First-principles data

scheelite-type CaMoO₄, +1% uniaxial strain along [001] by GGA-PBEsol -> static k value 11.9; vs measured: unstrained CaMoO4 (scheelite, tetragonal, I41/a): static permittivity = 10.79 (ceramic, microwave dielectric measurement)
monoclinic Pb₂CaSnTe₄ [P2/m] by r²SCAN (remark: doubtful) -> direction-averaged hole mass m_h (harmonic mean) 0.092 mₑ
monoclinic Cd₂Be₄SOTe₄ [C2] by GGA-PBEsol (remark: doubtful) -> direction-averaged hole mass m_h (harmonic mean) 0.287 mₑ
monoclinic As₂Se₃ [P2₁/c], -1% uniaxial strain along [001] by DSH (remark: doubtful: the k-points may have missed a band edge, or a crossing of bands) -> computed E_g 2.11 eV; vs measured: unstrained As2Se3 (P21/c): band gap = 1.8 eV
rhombohedral NaCaSeCl [R3m] by GGA-PBEsol -> static k value 9.3
rhombohedral Ga₆AlP₃As₄ [R3m] by GGA-PBEsol -> speed of sound (shear waves, polycrystal) 3.169 km/s, Θ_D (elastic) 376.1 K
tetragonal BaMgAsBr [P4/nmm], +2% biaxial strain in the (110) plane by r²SCAN (remark: without LO-TO splitting) -> top zone-centre optical mode 264 cm⁻¹
C2H6Zn [P21/c], at 1 GPa by DSH -> computed lowest direct bandgap 7.272 eV
orthorhombic KTe [Pbam] by GGA-PBEsol (remark: without LO-TO splitting) -> top zone-centre optical mode 148 cm⁻¹
monoclinic CaWO₄ [P2/c] by GGA-PBEsol -> lowest zone-center optical phonon frequency (negative if imaginary) 78.55 cm⁻¹, direction-averaged optical dielectric constant 4.224, isotropically averaged refractive index n(λ → ∞) 2.055; vs measured: CaWO4 (scheelite, I41/a): electronic permittivity = 3.65 (in the basal plane); CaWO4 (tetragonal, I41/a): refractive index = 1.92 (anisotropic)
monoclinic CaZrGeO₅ [C2/c], +1.6% biaxial strain in the (001) plane, other dimensions held by MS-B86bl -> computed E_g 4.17 eV
ScFe4Au [F-43m] by GGA-PBEsol (remark: without LO-TO splitting) -> top zone-centre optical mode 348 cm⁻¹
tetragonal HfZr₂TiO₈ [I-42m], -1% biaxial strain in the (001) plane by PBEsol+DMFT -> largest long-lived d-shell local moment in the paramagnetic state 0.000 μ_B, largest instantaneous d-shell magnetic moment 1.187 μ_B
orthorhombic Zr₆Cr₃Ir₂Pt [Cmmm] by HSE (remark: doubtful) -> formation energy -0.38 eV/atom
tetragonal Ti₂FeIr₂PtAl₂ [P-4m2] by MACE-MPA-0 (machine-learned potential) -> Voigt–Reuss–Hill shear modulus 85.06 GPa, Young's modulus E in the Hill approximation 225.8 GPa, elastic tensor component C11 334.7 GPa, elastic tensor component C12 150.2 GPa, elastic tensor component C13 187.1 GPa, elastic tensor component C33 249.3 GPa
orthorhombic FrK₃F₄ [Cmmm] by HISS+SOC (remark: without LO-TO splitting) -> top zone-centre optical mode 278 cm⁻¹
tetragonal V₂Ni₃ [I4/mmm] by BEEF-vdW -> computed E_g 0.00 eV
rhombohedral Ge₃S₂SeTe₃ [R3], on the lattice of Hf3S2SeTe3 by HISS -> N(E) within ~0.2 eV of E_F 0.502 states/eV per atom
tetragonal AgNiSn [P4₂/mmc] by PET-OMat-S (machine-learned potential) (remark: without LO-TO splitting) -> top zone-centre optical mode 235 cm⁻¹
WRuIrCu [Pmmm] by r2SCAN+rVV10 -> computed E_g 0.00 eV
orthorhombic Ga₂AlBP₄ [Amm2], -3% uniaxial strain along [010] by HSE -> computed E_g 1.51 eV
chalcopyrite CuGaSe₂ [I-42d], +1% biaxial strain in the (100) plane by HISS (remark: without LO-TO splitting) -> top zone-centre optical mode 255 cm⁻¹; vs measured: unstrained CuGaSe2 (I-42d): highest zone-centre phonon = 257 cm⁻¹ (polarised infrared reflectivity)
orthorhombic MgCdZn₂S₄ [Amm2] by GGA-PBEsol -> B_0 62 GPa
tetragonal GaAl₂BN₄ [I-42m], -2% biaxial strain in the (001) plane by vdW-DF2 -> strain-induced change in total energy 9.090 meV atom⁻¹, average in-plane stress (tensile positive) -7.442 GPa
tetragonal HfZrTa₂Si₂ [I4mm] by r2SCAN+SOC -> V/N 17.9 Å³ per atom
orthorhombic IrNiGeSi [Pmc2₁] by SevenNet-0 (machine-learned potential) (remark: doubtful: it relaxed to a cell whose proportions differ from the given one's by over 8%; without LO-TO splitting) -> top zone-centre optical mode 356 cm⁻¹
monoclinic Ag₄Sn [C2/m] by r²SCAN -> total EPC strength λ 0.342, electron mean free path at 300 K 14.38 nm
rhombohedral Ag₄SrP₂ [R-3m] by MS-B86bl -> N(E) within ~0.2 eV of E_F 0.095 states/eV per atom
AlSe [R-3m] by rev-vdW-DF2 -> computed lowest direct bandgap 1.750 eV
ScIn2AlO6 [C2/m] by HSE06+BSE -> n at 589 nm including e–h interaction 2.190
hexagonal Na₂LiSb [P6₃/mmc] by PET-MAD-S 1.6+D3(BJ) (machine-learned potential) (remark: without LO-TO splitting) -> top zone-centre optical mode 320 cm⁻¹
InAl2P2N [Imm2] by PBEsol+D3(BJ) -> computed lowest direct bandgap 0.848 eV